compound; space group; system; functional; volume [Å³/atom]; measured
α-Ti; P6_3/mmc; -2% uniaxial strain along [0001]; PET-MAD-S 1.6 (machine-learned potential); 17.3; unstrained Ti (P63/mmc): volume = 17.66 Å³/atom (diffraction)